DFT results

r²SCAN run on MoCr2C (space group Cmcm) finished: interband ε_2 at 3 eV = 23, interband ε_2 at 5 eV = 14
r²SCAN run on TbNi4As2 (space group P42/mnm, No. 136) finished: energy width ΔE of the hyperbolic window = 0.00 eV, average interband dielectric loss factor ε″ over the 800–2500 nm band = 39
r2SCAN+U run on Ba2MnTeO6 (space group Fm-3m, No. 225) finished: maximum local spin magnetic moment μ_spin within a sphere = 4.22 μ_B; vs experiment: ordered moment 4.34 μB (for Mn, 2.1 K, neutron powder diffraction)
r2SCAN+U shifted to the HSE06 gap run on LiNiAlF6 (space group P42nm, No. 102) finished: refractive index n (λ → ∞) = 1.45, ε_∞ = 2.09, refractive index at 589 nm = 1.45, long-wavelength birefringence = 0.020, optical birefringence at 589 nm = 0.021, reciprocal dispersive power = 100